A two-dimensional (2D) nanosheet of 6H-cadmium iodide [P-3m1] (4L) was studied in PBE+D3(BJ), where its E_vac − E_CBM equals 4.04 eV. Hf_Zr in V2Zr [I4_1/amd] (1-in-8 doping, with -1.2% equibiaxial strain parallel to (001)) was studied in BLYP, where its density of states within about 0.4 eV of the Fermi energy equals 1.684 states/eV per atom. Within PW91, a neutral Ga-on-Al antisite (next to 1 As and 3 P) in GaAl2PAs2 [P3m1] (24-atom cell) is found to have a computed max. energy gap near EF of 1.283 eV and a computed occupied-unoccupied gap of 1.283 eV. Co2B [I4/mcm] was studied in PBEsol (remark: doubtful), where its net magnetization equals 0.67 Bohr magnetons per atom. In the lab, it shows a net moment of 0.54 μB/atom (at a low temperature, by magnetometry, on a single crystal).